Simulation summary

orthorhombic Sb2Se3 by diffusion Monte Carlo on cohesion (with LDA's fixed nodes) => cohesive energy by diffusion Monte Carlo 2.825 eV per atom; vs observed: cohesive energy = 2.82 eV per atom (heats of formation)
tetragonal B2Fe3 (P4/mbm, No. 127) by r2SCAN => magnetisation μ0M in r2SCAN 1.89 T
Co2P5O16 (P2/c) by r²SCAN+U => volume 12.6 Å³ per atom
tetragonal DyPt2Si2 (I4/mmm, No. 139) by r2SCAN => density 11.88 g/cm³, energy above competing phases 72 meV/atom, states at Fermi level 0.52 per eV per atom
PbSb2O6-type SrSb2O6 (P-31m) by the RPA on formation and cohesion (on r²SCAN's orbitals) => cohesive energy by the RPA 4.51 eV per atom, formation energy by the RPA -2.10 eV per atom
CaGdHg2 (Fm-3m), (211) surface by r²SCAN+rVV10 => surface energy 1.08 J/m²
orthorhombic Cr5Ga (Cmmm, No. 65), (100) face by r2SCAN => surface energy 2.29 J/m²
CPbTi2 MAX phase by PBEsol => formation energy -0.66 eV per atom
triclinic CuNi3O6 (P1, No. 1) by r2SCAN (remark: the magnetic order is undecided) => largest atomic moment 0.78 μB, magnetisation 0.11 T
monoclinic ordered TiGe0.75Si0.25 (P2_1/m, No. 11) by r2SCAN => magnetic moment 0.00 μB per atom
monoclinic GaO8V3 (Cm, No. 8) by HSE06 => magnetic moment 0.00 μB per atom
tetragonal Al2BFe2La (P4/mmm, No. 123) by r2SCAN => bulk modulus 98 GPa
SbSiTe3 (R-3) by HSE06, with r²SCAN's spin-orbit correction => theoretical band gap in the cell 0.70 eV; vs observed: band gap = 0.6 eV (powder, optical absorption edge)
tetragonal Nb2O6Zr (P4_2/mnm, No. 136) by r2SCAN => largest atomic moment 0.48 μB, magnetisation 0.21 T, size of the spin polarisation at Fermi level 98 %, lead of parallel spins over the best other order 34.9 meV per magnetic atom
cubic perovskite O3PbZr by HSE06 => volume 14.3 Å³ per atom; vs observed: O3PbZr (Pbam): volume = 14.25 Å³/atom (300 K, diffraction)
orthorhombic CdPSbSn (I2_12_12_1, No. 24), (010) face by r²SCAN+rVV10 => surface energy 0.65 J/m²